PBE0 gives BiCuOSe (space group P4/nmm) (on the r2SCAN structure) a computed band-gap energy of 1.75 eV. In the lab, BiCuOSe (P4/nmm) shows a band gap of 0.8 eV (tetragonal ZrCuSiAs type, powder, 300 K, UV-Vis diffuse reflectance).